## CaY2Ru (space group P4/mmm)
LAK results
volume: 30 Å³ per atom

## As1 Sc1 Te1 Y1 (space group R3m, no. 160)
HSE06 hybrid DFT results
density of states within about 0.2 eV of the Fermi level: 0.448 states/eV per atom
mean Fermi velocity: 4.297 10⁵ m/s

## Ag3 Ba2 In1 (space group Cm, no. 8)
r2SCAN meta-GGA results
density of states within about 0.2 eV of the Fermi level: 0.585 states/eV per atom
Drude plasma energy (mean over directions): 2.163 eV
resistivity times mean free path, ρλ (mean over directions): 45.01 10⁻¹⁶ Ω m²

## N1 Zr2 (space group P42/mnm, no. 136)
RPA@r2SCAN results
remark: doubtful: it includes the strain energy of another functional's geometry
energy of formation: -1.3 eV per atom

## Ba3 Mg1 O4 (space group Pm-3m, no. 221)
vdW-DF2 results
energy of formation: -2.7 eV per atom

## C1 In1 Ta1 Ti1 (space group P63mc, no. 186)
GGA-PBEsol results
density of states within about 0.2 eV of the Fermi level: 0.331 states/eV per atom
shear modulus (Hill average): 108.4 GPa
Young's modulus (Hill average): 267.5 GPa
elastic constant C11: 317.6 GPa
elastic constant C12: 96.79 GPa
elastic constant C13: 99.08 GPa

## Ba1 Ni2 P2 (space group I4/mmm, no. 139), under an applied pressure of 4.5 GPa
r2SCAN meta-GGA results
change in volume: -4.845 %

## AuCN (space group R3m)
r2SCAN+D3(BJ) results
remark: without LO-TO splitting
top optical phonon: 2243 cm⁻¹
observed: AuCN (P6mm): highest zone-centre phonon 2236 cm⁻¹ (powder, infrared spectroscopy)